[DFT (PBEsol)] AlInP2 (P-4m2, tetragonal): lattice constant a = 4.007 Å, lattice constant c = 5.667 Å
[SevenNet-l3i5 (machine-learned potential)] zinc-blende BiTl: volume = 44.3 Å³ per atom
[DFT (PBE)] FeNaAs, thin (100)-oriented layer, about 8 Å thick (on the ordered crystal's own axes), with Sn for the outermost As: mean distance to the nearest neighbour = 2.577 Å, height between the outermost atoms = 6.912 Å, distance from a replaced site to the nearest atom of the rest of the film = 2.549 Å
[MS2] GaPO4(1 0 0) surface (I-4, tetragonal), 7.5 Å film: calculated smallest direct gap = 3.340 eV [measured: bulk GaPO4 (P3121): band gap 7.1 eV]